Q: What does PET-OMAD-S (machine-learned potential) give for ZrSn$_2$PtS$_8$ in C2/m, no. 12?
A: The average volume per atom is 22 A^3/atom.

Task: estimate the SevenNet-0 (machine-learned potential) result for BaCaRu$_2$O$_6$ in Amm2, no. 38.
Answer: average volume per atom 13 A^3/atom

Q: What does LDA (VWN) give for beta-diindium triselenide in R$\bar{3}$m, no. 166?
A: The DOS near E$_F$ (about ±0.2 eV) is 0.092 states/eV per atom.

Task: estimate the PBEsol result for ordered MnSe$_{0.5}$Te$_{0.5}$ in P$\bar{4}$m2, no. 115 (in the Cd$_2$SeTe lattice).
Answer: average nearest-neighbor distance 2.690 Å and Mn-site bond length averaged over the 4 nearest neighbours 2.729 Å

Q: What does PBE give for ReSSe in R3m, no. 160?
A: The DOS near E$_F$ (about ±0.2 eV) is 0.683 states/eV per atom and the average Fermi velocity is 3.554 10⁵ m/s.

Task: estimate the SevenNet-0 (machine-learned potential) result for HfZrGe$_2$O$_8$ in I$\bar{4}$, no. 82 ((001)-plane biaxial strain: +2%).
Answer: energy relative to the unstrained structure 10.25 meV per atom and mean in-plane normal stress in the tension-positive convention 7.534 GPa

Q: What does r2SCAN give for Cr2WHfN4 in P3m1 (-2% biaxial strain in the (0001) plane) (remark: doubtful)?
A: The DOS near E$_F$ (about ±0.4 eV) is 0.495 states/eV per atom, the energy relative to the unstrained structure is 16.75 meV per atom and the mean in-plane normal stress in the tension-positive convention is -14.04 GPa.

Q: What does PBEsol give for orthorhombic cesium lead tribromide ((001)-plane biaxial strain: +1.2%)?
A: The longest Br–X distance (X = first-shell neighbor) is 3.168 Å and the lattice strain Δd/d$_0$ of the (001) planes is -1.014 %.

Task: estimate the LDA result for an isolated sheet of Hf$_3$TiSSe$_7$ (in-plane strain: +1%, biaxial).
Answer: EA 5.5 eV

Q: What does PBE give for Pb$_2$HfTiO$_6$ in Pmm2, no. 25?
A: The longest Pb–X distance (X = first-shell neighbor) is 2.925 Å.

Q: What does LDA give for RbYAl$_8$ in C2/m, no. 12 ((010)-plane biaxial strain: +1.5%)?
A: The average volume per atom is 21 A^3/atom.

Q: What does PBEsol give for ordered Hg$_{0.5}$Cd$_{0.5}$Se in P3m1, no. 156?
A: The lowest zone-centre optic mode frequency (negative when imaginary) is 24.60 cm-1.

Q: What does PET-MAD-S 1.6 (machine-learned potential) give for PbSiO4 in I-4 (remark: without LO-TO splitting)?
A: The highest phonon wavenumber at q = 0 (without LO–TO splitting) is 913 cm-1.

Q: What does PW91 give for Fe3CoPt3Ni5 in Pmm2?
A: The net spin moment is 1.2 Bohr magnetons per atom.

Q: What does r2SCAN give for Ge$_3$ZrSn$_2$O$_9$ in Cmmm, no. 65?
A: The electron effective mass is 0.69 m₀.

Task: estimate the GLLB-SC result for In3GaP4 in Amm2 (-1.5% biaxial strain in the (001) plane).
Answer: calculated smallest direct gap 1.379 eV
Experiment gives In0.75Ga0.25P (P63mc) a band gap of 1.6 eV (nanostructure, 10 K, photoluminescence assigned to band-to-band emission).